DFT-r2SCAN predicts that WV2 in Fd-3m (at the lattice parameters of TaV2) has a B0 of 194 GPa.
MACE-MPA-0 (machine-learned potential) predicts that In2CS in P3m1 has a B0 of 42 GPa.
SevenNet-0 (machine-learned potential) predicts that HfGeO4 in P4/nbm has a B0 of 237 GPa. As measured, HfGeO4 (I41/a) has a bulk modulus of 242 GPa (high-pressure angle-dispersive powder X-ray diffraction).
DFT (LDA) gives InAlSb2 in R3m a B0 of 52 GPa.
PBE+D3(BJ) predicts that GeSSe in P3m1 has a B0 of 39 GPa.
MACE-MPA-0 (machine-learned potential) gives fluorite-type PtAl2 in Fm-3m a B0 of 117 GPa.
PET-OMat-S (machine-learned potential) gives Cs2PbMgBr6 in P4/mmm a B0 of 20 GPa.
MACE-MPA-0 (machine-learned potential) predicts that Mg7V in Fm-3m (remark: not the ground state) has a B0 of 41 GPa.
PET-OMAD-S (machine-learned potential) predicts that Zr3Ta2Nb2N7 in R3m has a B0 of 267 GPa.
optB88-vdW gives zinc-blende TiC a B0 of 167 GPa. As measured, TiC (NaCl structure, Fm-3m) has a bulk modulus of 242 GPa (from elastic constants).
PET-OMAD-S (machine-learned potential) predicts that Nb3CB2 in Amm2 has a B0 of 225 GPa.
DFT (LDA) gives BaSrNb2O6 in Fm-3m a B0 of 203 GPa.